LDA gives the NaHS (001) surface [No. 11] (film thickness 11.6 Å) an electron affinity χ of 2.2 eV. r2SCAN+D3(BJ) gives AlLiC [No. 216] a volume of 10 Å^3/atom. vdW-DF-C09 predicts that Mo2W5 [No. 139] has a density of states within about 0.4 eV of the Fermi energy of 0.528 states/eV per atom. MACE-MPA-0+D3(BJ) (machine-learned potential) gives a neutral Sb vacancy (site 1 of 2) in Al7P3As2Sb2 [R3m] (56-atom cell, from the pure elements) a formation energy of 1.9 eV. MACE-MPA-0 (machine-learned potential) predicts that Ta2O5 [No. 12] has a volume of 19 Å^3/atom. Experiment gives Ta2O5 (Pmmm) a volume of 12.73 Å³/atom (diffraction). LDA predicts that the (11-20) surface of ZrNbN2 [P-6m2] (9.2 Å film) has a work function of 4.0 eV. HSE06@PBE gives the (11-20) surface of Na2TaNbO6 [R-3] (11.1 Å film) an ionization potential of 7.6 eV. r2SCAN+rVV10 predicts that a neutral O vacancy (2-fold site) in Li2CrO4 [Cmcm] (28-atom cell) has a net μ_spin per cell of 2 Bohr magnetons and a highest spin moment of any atom of 1.119 Bohr magnetons. vdW-DF-C09 gives a two-dimensional (2D) nanosheet of ordered WS1.5Te0.5 [No. 26] (layer count 2) (remark: doubtful) an ionization potential of 4.0 eV. revPBE predicts that the layered MoLiO2 (11-20) surface [No. 166] (film thickness 4.1 Å) has a calculated band gap of 0.0 eV. revTPSS gives Si11PC4 [Imm2] a density of states within about 0.4 eV of the Fermi energy of 0.155 states/eV per atom. PBEsol predicts that neutral carbon on the nitrogen site in Zr2CN [No. 123] (vs. pure elements, 32 atoms/cell) has a formation energy of 2.0 eV. PBEsol predicts that the bcc Fe (001) surface [No. 229] (film thickness 7.0 Å) has a work function of 4.0 eV. Measurements on the (001) surface of Fe (Im-3m) find a work function of 4.67 eV ((001) face). PBE0 gives a neutral Sb vacancy (site 2 of 2) in CsSb2S4 [P-1] (28-atom cell) a calculated highest occupied to lowest unoccupied eigenvalue gap of 1.472 eV, a net μ_spin per cell of 1 Bohr magnetons and a highest spin moment of any atom of 0.176 Bohr magnetons. PBE+D3(BJ) gives a neutral missing zinc atom (site 3 of 4) in 8H-ZnS (calculated in a cell of 48 atoms) (remark: doubtful: the moment doesn't fit the electron count, so bands are partly filled on this k-mesh) a net μ_spin per cell of 0.874 Bohr magnetons and a highest spin moment of any atom of 0.168 Bohr magnetons. PBE0@PBE gives the Al4GeO8 (001) surface [No. 12] (film thickness 15.1 Å) a calculated band gap of 4.6 eV.